Q: What does PET-MAD-S 1.6 (machine-learned potential) give for Pb substituting for In (next to 6 Te) in In4Te3 (R-3m, No. 166) (1 out of 16)?
A: The ΔE_sub is -0.16 eV.

Task: estimate the PBEsol result for the Sn3SeTe2 (11-20) surface (P-3m1, No. 164) (film thickness 8.7 Å).
Answer: electron affinity 4.05 eV

Q: What does SevenNet-l3i5 (machine-learned potential) give for the (11-20) surface of CaCuP (P63/mmc) (6.0 Å film)?
A: The surface energy γ is 1.04 J/m2.

Task: estimate the PBE result for Zr3MoN4 (P-6m2, No. 187) (remark: without LO-TO splitting).
Answer: highest phonon wavenumber at q = 0 (without LO–TO splitting) 592 cm⁻¹

Task: estimate the LDA result for the (110) surface of theta-Al2O3 (C2/m) (5.7 Å film).
Answer: VBM depth below vacuum 7.58 eV

Task: estimate the PBEsol result for the (010) surface of Ga4AlAs4Sb (Cm) (4.1 Å film).
Answer: VBM depth below vacuum 5.22 eV

Task: estimate the PBEsol result for Na3PS4 (I-43m, No. 217).
Answer: volume 20.7 Å^3/atom
Measurements on Na3PS4 (P-421c) find a volume of 21.44 Å³/atom (300 K, diffraction).

Q: What does MACE-MPA-0 (machine-learned potential) give for neutral H at an interstitial site in ordered Mg0.5Zn0.5SnO3 (R3, No. 146) (40-atom simulation cell, with respect to the elemental phases)?
A: The energy of formation is 0.09 eV.